Zr4InC2S in P-6m2 by DFT (r2SCAN) → phonon-limited basal-plane resistivity at 300 K 15.78 μΩ cm, e-ph resistivity at 300 K (I ∥ c) 45.99 μΩ cm, λe-ph 0.153, electron mean free path λ (300 K) 15.54 nm
InB4AsSb4 in R3m by DFT-PBEsol → N(E) within ~0.2 eV of EF 0.235 states/eV per atom
Ba2IrZnN in P4/mmm, #123 by MACE-MPA-0 (machine-learned potential) → average volume per atom 26.8 Å³ per atom
LaAsO4 in I41/a, #88 by SevenNet-l3i5 (machine-learned potential) → formation enthalpy -2.36 eV atom⁻¹; vs measured: LaAsO4 (P21/c): formation enthalpy -1556.9 kJ/mol (298 K)
GaAlNP in P3m1, #156, ε_[0001] = +1.5%, uniaxial by DFT-PBEsol → total energy per atom referenced to zero strain 2.534 meV/atom, uniaxial tensile stress (negative in compression) 3.543 GPa
Ba3InO in Pm-3m, +1% biaxial strain in the (001) plane by hybrid DFT (HSE06) → computed band-gap energy 0.00 eV
Heusler Ru2MnGa by PBEsol+DMFT (remark: not the ground state) → computed band-gap energy 0.00 eV
TiW3 in Fm-3m, #225 by PBEsol+DMFT → computed band-gap energy 0.00 eV
ZrTi2Co6Ge3 in Immm by r²SCAN+rVV10 → average volume per atom 12.6 Å³ per atom
TiBrCl2 in P1 by DFT (LDA) → formation enthalpy -2.03 eV atom⁻¹
NaGaSTe in Cc by hybrid DFT (HSE06) → average volume per atom 28.0 Å³ per atom
rhombohedral BaTiO3 in R3m by vdW-DF2 → average volume per atom 14.1 Å³ per atom; vs measured: volume 12.84 Å³/atom (diffraction)
ScAlO3 in Pm-3m by hybrid DFT (HSE06) → computed minimum direct band gap 3.832 eV
InAl2BP4 in R3m, #160, external pressure of 4 GPa by PBEsol+D3 (remark: doubtful: the gap is so narrow that the bands may be crossed or inverted) → computed band-gap energy 0.12 eV
RuNiCu in P3m1, #156 by DFT (r2SCAN) → calculated density 10.27 g/cm³, mean nearest-neighbour distance 2.507 Å, a-axis lattice constant 2.588 Å, unit cell dimension c 6.223 Å, mean bond length between the Ru site and its 12 nearest neighbours 2.585 Å
Sc2BAlN4 in P3m1, #156 by DD-PBE0 → computed minimum direct band gap 3.968 eV
Xe in P63/mmc, #194, external pressure of 1.5 GPa by DFT (LDA) → minimum optical phonon frequency ω_min at the Γ point (imaginary modes negative) 35.80 cm-1
L12 TiAl3 in Pm-3m, #221, (001) biaxial strain, ε = +0.5% by hybrid DFT (HSE06) (remark: without LO-TO splitting) → highest phonon wavenumber at q = 0 (without LO–TO splitting) 352 cm-1
Ti4FeS4 in I4/m by DFT-PBEsol → magnetic moment 0.22 μB/atom
BaSrLaRuO6 in R3, #146, ε_[11-20] = +3%, uniaxial by SCAN0 (remark: not the ground state) → computed band-gap energy 3.59 eV
ordered Sr0.5Ca0.5I2 in P2/m, #10 by rVV10 → average volume per atom 42.4 Å³ per atom
In3AlAs2Sb2 in Cmm2, #35, ε_[010] = +1%, uniaxial by CAM-B3LYP → computed band-gap energy 2.72 eV
NbSbP2O10 in P4mm by DFT (r2SCAN) → ε∞ (isotropic average) 3.692, directionally averaged long-wavelength refractive index 1.921, birefringence (ne − no) 0.016
SmBi2O4Cl in P4/mmm, #123 by HSEsol → largest on-site spin moment 4.918 μB